[DFT (r2SCAN)] Yb2Sn (P63/mmc): net magnetic moment μ = 0.00 μ_B/atom
[DFT (r2SCAN)] rhodium orthovanadate (P21): atomic volume = 10.1 Å³/atom
[r²SCAN+U] FeTiF7 (Imma): current spin polarization along the optimal direction = 0.0 %, largest altermagnetic band splitting = 0.00 eV, average altermagnetic spin splitting = 0.000 eV, E(lowest non-altermagnetic order) − E(lowest altermagnetic order) = -1.1 meV per magnetic atom
[an optimally tuned hybrid with spin-orbit coupling] CdSc2S4 thiospinel: calculated E_gap = 2.37 eV; vs lab value: band gap = 2.3 eV (spinel)
[DFT (PBE)] ReNi2Ir (I-4m2): mass per unit volume = 16.17 g/cm³, decomposition energy (negative if stable) = 5 meV atom⁻¹, cohesive energy E_c = 6.27 eV/atom, DOS(E_F) = 0.88 per eV per atom
[DFT (r2SCAN)] AuI2 (C2/c): atomic volume = 42.4 Å³/atom
[DFT (r2SCAN)] K2NiP2 (Cmcm): atomic volume = 23.0 Å³/atom; vs lab value: volume = 24.76 Å³/atom (diffraction)
[DFT (r2SCAN)] BaAg3(PO4)2 (P-1): formation energy per atom = -1.86 eV/atom